First-principles data

Task: estimate the r2SCAN shifted to the HSE06 gap result for Sr2YVO6 [C2/m].
Answer: photon energy hν at the 1 per micron onset of direct absorption 3.32 eV, calculated blueshift of the absorption onset from the bandgap 0.32 eV, photon energy hν at the 10 per micron onset of direct absorption 3.44 eV, optical absorption coefficient for vertical transitions at a wavelength of 589 nm 0.00 per μm and ideal PCE at 0.5 μm absorber thickness (direct transitions only) 2.3 %

Task: estimate the DFT (r2SCAN) result for Ti6InBi [Pm-3] (remark: metallic, and in good metals electrons carry most of the heat).
Answer: Pugh's ductility index (B/G) 1.77, longitudinal elastic wave velocity (vl) 5.29 km/s, transverse sound velocity 3.00 km/s, vm 3.33 km/s, ΘD 374 K and minimum lattice thermal conductivity κ_min 0.89 W/(m K)

Task: estimate the DFT (r2SCAN) result for MnCo [R-3m].
Answer: CIELAB lightness L* 80, a* 2, CIELAB b* 1 and CIELAB chroma C* 3

Task: estimate the r2SCAN+rVV10 result for NaSbSe2 [C2/c].
Answer: ⟨q_Bader⟩(Na) 0.85 e, ⟨q_Bader⟩(Sb) 0.99 e and ⟨q_Bader⟩(Se) -0.92 e

Task: estimate the hybrid DFT (HSE06) result for FrNdCdSe3 [Cmcm] (remark: 4f levels left out).
Answer: calculated smallest direct gap 2.87 eV, calculated band gap in the presence of spin-orbit coupling 2.74 eV and calculated smallest same-k valence-to-conduction gap with SOC 2.74 eV

Q: What does DFT (r2SCAN) give for ZrCo2Cu [P4/mmm]?
A: The interband ε2 at 0.5 eV is 22, the interband ε2 at 0.75 eV is 21, the interband ε2 at 1 eV is 27, the interband ε2 at 1.25 eV is 28, the interband ε2 at 1.5 eV is 33 and the interband ε2 at 2 eV is 41.

Q: What does DFT (r2SCAN) give for Ti6As2O [C2/m]?
A: The ħω_p is 2.67 eV, the √⟨v_F²⟩ is 2.51 ×10⁵ m/s, the ρ0 × λ is 18.6 ×10⁻¹⁶ Ω m², the minimum plasma energy ħω_p is 1.97 eV, the largest principal value of ωp is 3.06 eV and the product of bulk resistivity and mean free path (ρ0λ) along the optimal axis is 14.6 ×10⁻¹⁶ Ω m².

Task: estimate the DFT (r2SCAN) result for Sr2IrPdGa4 [Amm2].
Answer: ħω_p 3.98 eV, √⟨v_F²⟩ 5.29 ×10⁵ m/s, ρ0 × λ 17.6 ×10⁻¹⁶ Ω m², minimum plasma energy ħω_p 2.98 eV, largest principal value of ωp 4.78 eV and product of bulk resistivity and mean free path (ρ0λ) along the optimal axis 13.0 ×10⁻¹⁶ Ω m²

Q: What does DFT (r2SCAN) give for Sr3Pd8Pt [R-3m]?
A: The ⟨q_Bader⟩(Sr) is 1.38 e, the ⟨q_Bader⟩(Pd) is -0.41 e and the ⟨q_Bader⟩(Pt) is -0.86 e.

Q: What does DFT (r2SCAN) give for RhCu3Al6 [Pnnm]?
A: The R at λ = 450 nm is 60 %, the R at λ = 550 nm is 62 %, the R at λ = 633 nm is 54 % and the R at λ = 650 nm is 54 %.

In the lab, Pb2VO2F5 (P-1) shows a volume of 14.36 Å³/atom (100 K, diffraction).
Q: What does DFT (r2SCAN) give for Pb2VO2F5 [P-1]?
A: The volume is 14.4 Å3/atom.

Task: estimate the DFT (r2SCAN) result for Sr3Ga3Al8 [Immm].
Answer: K0 51 GPa

Q: What does hybrid DFT (HSE06) give for AgZnCr4S8 [F-43m]?
A: The calculated band gap is 0.00 eV.

Q: What does DFT (r2SCAN) give for MgGa2Al6 [C2/m]?
A: The ρλ along the worst axis is 8.24 ×10⁻¹⁶ Ω m².

Task: estimate the r2SCAN+rVV10 result for CsKCdCl4 [P21/m].
Answer: m*h,b 0.55 m₀ and m*h (2° off [101]) 27 m₀

Q: What does hybrid DFT (HSE06) give for AgCuF6 [R-3]?
A: The calculated band gap is 2.55 eV.